We ran AM05 on AuZn3 (P-6m2) and found that its density of states N(E) averaged over approximately E_F ± 0.2 eV is 0.215 states/eV per atom.
In experiments on TiO2 (rutile, P42/mnm), the bulk modulus is 215.5 GPa (adiabatic, ultrasonic). When fluorite titanium(IV) oxide (Fm-3m) is calculated with DFT (PBEsol), the bulk modulus B is 274 GPa.
Experiment gives TiN (Fm-3m) a formation enthalpy of -334 kJ/mol. When B3 titanium(III) nitride is calculated with SCAN, the formation energy from the elements is -1.64 eV/atom.
We ran DFT (PBE) on ordered Co2Ge0.5Si0.5 (P-6m2) and found that its density of states N(E) averaged over approximately E_F ± 0.2 eV is 1.023 states/eV per atom.
We ran DFT (PBE) on W2Mo2GeSi7 (Pm) and found that its density of states N(E) averaged over approximately E_F ± 0.4 eV is 0.147 states/eV per atom.
When SrTiO3 (Pm-3m) is measured, the electron mass is 1.3 m_e (density-of-states, degenerate n-type, Schottky barrier tunnelling). We ran DFT (PBEsol) on tausonite (strontium titanium trioxide) (-0.75% equibiaxial strain in (001)) and found that its conduction-band effective mass is 0.53 m_e.
In the lab, MgTi2O5 (Cmcm) shows a volume of 11.37 Å³/atom (diffraction). We ran rigid-ion Morse (force field) on pseudobrookite magnesium dititanate and found that its atomic volume is 11.7 Å³ per atom.
We ran DFT (PBE) on Y2Sc2BN5 (I4/mmm) and found that its atomic volume is 12.5 Å³ per atom.
When HfMoCN (R3m) (with the lattice vectors of TiMoCN) is calculated with DFT (PBE), the mean NN distance is 2.136 Å and the avg. NN distance at the Hf site (6 neighbors) is 2.177 Å.
When AlInO3 (R3c) (+0.8% equibiaxial strain in (0001)) is calculated with AM05, the calculated electronic band gap is 2.34 eV.
When CdAg4Sb2 (R-3m) is calculated with vdW-DF-C09, the density of states N(E) averaged over approximately E_F ± 0.2 eV is 0.331 states/eV per atom.
When Mn2AlC2 (Cmmm) (on the lattice of Mn2AlB2) is calculated with DFT (PBEsol), the density of states N(E) averaged over approximately E_F ± 0.2 eV is 0.518 states/eV per atom, the spin polarization P close to the Fermi level is 18.15 % and the largest local magnetic moment (spin contribution) is 1.377 Bohr magnetons.
When AlB2-type MgB2 (P6/mmm) (+4.5% uniaxial strain along [1-100], other dimensions held) is calculated with PET-OMAD-S (machine-learned potential) (remark: without LO-TO splitting), the top zone-centre optical mode is 742 cm⁻¹.
When ZrPtNiSi2 (I-4m2) is calculated with DFT (PBE), the elastic constant C33 is 293.5 GPa, the elastic constant C44 is 74.62 GPa, the Drude plasma energy ħω_p averaged over directions is 4.747 eV, the Drude ħω_p (ab-plane component) is 4.081 eV, the c-axis Drude plasma frequency is 5.856 eV and the orientationally averaged ρλ figure of merit is 10.54 10⁻¹⁶ Ω m².
When Mg2GeSiO6 (Cc) is calculated with DFT (PBEsol), the formation energy from the elements is -2.54 eV/atom.
We ran optB88-vdW on ordered PbS0.75Se0.25 (R-3m) (-3% equibiaxial strain in (0001)) and found that its energy relative to the unstrained structure is 13.07 meV per atom and its average in-plane stress (tensile positive) is -2.530 GPa.
We ran DFT (PBEsol) on α-quartz germanium(IV) oxide and found that its ΔE relative to P3221 is 0.00 meV per atom.
When WSTe (Pm) (-1% uniaxial strain along [010]) is calculated with PBE+D3(BJ), the calculated electronic band gap is 0.00 eV.
When Cd2ZnS3 (I-4m2) (+1.5% equibiaxial strain in (001)) is calculated with PET-OMat-S (machine-learned potential), the energy relative to the unstrained structure is 1.944 meV per atom and the average in-plane stress (tensile positive) is 0.836 GPa.
When WMo2 (P-3m1) (under uniaxial strain of +3% in the [0001] direction, other dimensions fixed) is calculated with DFT (PBEsol), the minimum optical phonon frequency ω_min at the Γ point (imaginary modes negative) is 177.8 cm⁻¹.
When L10 PtZn (-1% equibiaxial strain in (001)) is calculated with DFT (PBE), the density of states N(E) averaged over approximately E_F ± 0.2 eV is 0.237 states/eV per atom, the Fermi velocity averaged over the Fermi surface is 10.92 10⁵ m/s, the energy relative to the unstrained structure is 1.181 meV per atom and the average in-plane stress (tensile positive) is -1.715 GPa.
When Cd5HgS6 (P3m1) (under +2.25% shear between [0001] and [11-20]) is calculated with DFT-LDA, the calculated electronic band gap is 0.47 eV.
We ran DFT (PBEsol) on RuNiGe2 (Pmn21) (remark: doubtful: it includes the strain energy of another functional's geometry) and found that its formation energy from the elements is -0.27 eV/atom.
We ran PBE+D3(BJ) on V2WMoS8 (Pmm2) (ε_biax = +1.5% in the (010) plane, all other strains zero) and found that its mean NN distance is 2.368 Å, its shortest center-to-vertex distance in the Mo coordination polyhedron is 2.396 Å and its longest Mo bond length in the first coordination shell is 2.400 Å.
When Hf6CoBi2 (P-62m) is calculated with DFT (PBE), the atomic volume is 21.6 Å³ per atom.
When RbTaO3 (C2/m) is measured, the volume is 16.53 Å³/atom (diffraction). When rubidium tantalate (R3m) is calculated with r2SCAN+D3(BJ)-ATM, the atomic volume is 13.2 Å³ per atom.
We ran PET-OMAD-S (machine-learned potential) on titanyl fluoride (P4/mmm) (at 4.5 GPa) and found that its atomic volume is 13.5 Å³ per atom.
We ran PBE0@PBE on ordered Ge0.25Si0.75O2 (C2) and found that its calculated electronic band gap is 7.71 eV.
When K6ZnS4 (P63mc) (+0.75% uniaxial strain along [11-20]) is calculated with DFT (PBEsol), the average transverse strain is -0.230 %.
We ran MACE-MPA-0 (machine-learned potential) on In3PSb2 (I-4m2) and found that its formation energy from the elements is -0.13 eV/atom.
When KLaTi2O6 (P4/mmm) (-1% biaxial strain in the (001) plane) is calculated with DFT-LDA, the cell length a is 3.847 Å, the c lattice constant is 7.670 Å, the crystallographic density D_x is 5.411 g cm⁻³, the mean NN distance is 2.061 Å, the shortest center-to-vertex distance in the La coordination polyhedron is 2.606 Å and the longest La bond length in the first coordination shell is 2.744 Å.
When ordered Ge0.5Si0.5C (P-4m2) is calculated with MACE-MPA-0 (machine-learned potential), the minimum optical phonon frequency ω_min at the Γ point (imaginary modes negative) is 255.6 cm⁻¹.